PBEsol+SOC predicts that Ru8Mn4SbAs3 (Pm-3m) (-1.5% uniaxial strain along [001]) has a net magnetic moment μ of 0.99 Bohr magnetons per atom.
DFT (r2SCAN) predicts that Mn2Li3Au3 (Pmmm) (remark: not the ground state) has a lowest optical phonon frequency at Γ (imaginary shown as negative) of 24.01 cm-1.
BEEF-vdW gives Ge4SSe6Te (P3m1) an electronic DOS in a window of about ±0.4 eV centered on the Fermi energy of 0.343 states/eV per atom.
rVV10 gives C10H18Br2N4S2Sn (P-1) (at 1.5 GPa) (remark: doubtful: the cells may differ in a second way, such as a distortion that only some of them made, so their differences needn't come from the stated change; without LO-TO splitting) a highest phonon wavenumber at q = 0 (without LO–TO splitting) of 3318 cm-1.
DFT (r2SCAN) predicts that Ba6HfSn3O14 (Amm2) has a formation energy per atom of -2.85 eV atom⁻¹.
DFT-PBEsol predicts that PbPd7As2 (I4/mmm) has a formation energy per atom of -0.35 eV atom⁻¹.
DFT-PBEsol predicts that FePd3Pt5 (Imm2) (spins alternating (001) planes) has an electronic DOS in a window of about ±0.4 eV centered on the Fermi energy of 1.073 states/eV per atom and a highest spin magnetic moment among all atomic sites of 3.314 μB.
r²SCANh predicts that GaInP2 (P3m1) has a computed E_g (direct) of 1.408 eV. Measurements on Ga0.5In0.5P (alloy, F-43m) find a band gap of 1.98 eV.
DFT (r2SCAN) gives CoCr (Pm-3m) (on the lattice of CrAl) a computed VBM–CBM gap of 0.00 eV.
DFT-PBEsol predicts that Cu7Ni5 (P3m1) (+1.2% biaxial strain in the (0001) plane) has an electronic DOS in a window of about ±0.4 eV centered on the Fermi energy of 0.957 states/eV per atom, an electron spin polarization in an energy window around E_F of -34.28 %, a highest spin magnetic moment among all atomic sites of 0.456 μB, an energy difference ΔE with respect to the unstrained lattice of 3.477 meV/atom and a mean in-plane stress σ_∥ (positive = tensile) of 4.319 GPa.
DFT (r2SCAN) gives In5RhHf (P4/mmm) an electronic DOS in a window of about ±0.2 eV centered on the Fermi energy of 0.377 states/eV per atom.
r²SCAN+D3(BJ)-ATM+SOC predicts that AuBF5 (P4/n) (remark: doubtful: differences from other cells or methods may come from unequal k-meshes, smearings or other settings) has an electronic DOS in a window of about ±0.4 eV centered on the Fermi energy of 0.154 states/eV per atom.
r²SCAN+rVV10 predicts that hexagonal Ge2Sb2Te5 (P-3m1) (+3% shear strain between [1-100] and [0001]) (remark: doubtful: the k-mesh, or the interpolation on it, may be too coarse) has an electronic DOS in a window of about ±0.2 eV centered on the Fermi energy of 0.101 states/eV per atom.
r²SCANh gives Ta2SrO6 (P4/mmm) (+2% biaxial strain in the (001) plane) a strong-absorption onset (α = 10 μm⁻¹) of 4.538 eV, a reflectance (589 nm) of 13.47 %, a refractive index at 589 nm of 2.160, a 589 nm extinction coefficient of 0.000, a refractive index at 193 nm of 2.243 and a 193 nm extinction coefficient of 1.137.
DFT-PBEsol gives AuSrO2 (C2/m) (remark: doubtful) a directional harmonic mean hole mass ⟨1/m_h*⟩⁻¹ of 1.367 mₑ.
DFT (r2SCAN) predicts that cubic perovskite AlLaO3 has a V/N of 10.8 A^3/atom. When it is measured, the volume is 11.08 Å³/atom (diffraction).
SCAN+rVV10 predicts that Ga2NbTa2 (P4/mbm) has an electronic DOS in a window of about ±0.2 eV centered on the Fermi energy of 0.337 states/eV per atom.
DFT-PBEsol predicts that SnSc6GeS4 (C2/m) has a V/N of 18.6 A^3/atom.
DFT (LDA) gives hexagonal GaS (-0.75% uniaxial strain along [11-20]) a computed E_g (direct) of 1.637 eV. When unstrained GaS (hexagonal layered, P63/mmc) is measured, the smallest direct gap is 3.1 eV.
BEEF-vdW gives FeCo2Si (P42/mmc) a formation energy per atom of -0.30 eV atom⁻¹. Measurements on FeCo2Si (Fm-3m) find a formation enthalpy of -154 kJ/mol, or -0.398 eV/atom (powder, 298 K, high-temperature direct synthesis calorimetry).
DFT (LDA) gives YLuTi2O6 (P-3m1) a net magnetic moment μ of 0.00 Bohr magnetons per atom.
AM05 predicts that NiCu3 (P4/mmm) (remark: doubtful: it includes the strain energy of another functional's geometry) has a formation energy per atom of 0.01 eV atom⁻¹.
DFT (r2SCAN) gives GdLaO3 (P63/mmc) a net magnetic moment μ of 1.40 Bohr magnetons per atom.
PET-OMat-S+D3(BJ) (machine-learned potential) predicts that C20H18F2N2O4 (P-1) (at 1 GPa) (remark: doubtful) has a V/N of 8.4 A^3/atom.
DFT (r2SCAN) gives Al5P2AsSb2 (R3m) a unit cell dimension a of 4.095 Å, a unit-cell parameter c of 100.7 Å, a crystallographic density D_x of 3.510 g/cm³ and an average nearest-neighbor distance of 2.464 Å.
vdW-DF2 gives Mg2Sr3P4 (C2/m) (+1% biaxial strain in the (100) plane) a V/N of 26.2 A^3/atom.
hybrid DFT (HSE06) gives Sn2CuPd2Au (P3m1) (+1% uniaxial strain along [1-100], other dimensions held) an electronic DOS in a window of about ±0.2 eV centered on the Fermi energy of 0.262 states/eV per atom, an energy difference ΔE with respect to the unstrained lattice of 0.959 meV/atom and a uniaxial stress (tension positive) of 1.714 GPa.
DFT (r2SCAN) gives Cu3SbSe4 (I-42m) (-0.75% biaxial strain in the (110) plane) a strain perpendicular to the (110) plane of 0.708 %.
CHGNet 0.3.0 (machine-learned potential) predicts that α-AuTi (-0.8% uniaxial strain along [001]) (remark: doubtful: it relaxed to a cell whose proportions differ from the given one's by over 8%) has a V/N of 17.3 A^3/atom. In experiments on unstrained AuTi (Pm-3m), the volume is 17.23 Å³/atom (diffraction).
SevenNet-l3i5 (machine-learned potential) predicts that Ga3Pt2Y2 (C2/m) has a lowest optical phonon frequency at Γ (imaginary shown as negative) of 60.67 cm-1.
DFT (r2SCAN) predicts that InIrCa2O6 (C2/m) (remark: doubtful: two programs disagree under PBEsol) has an electron spin polarization in an energy window around E_F of -99.91 %.
DSH gives Ca2AlNbO6 (Fm-3m) a computed E_g (direct) of 5.681 eV.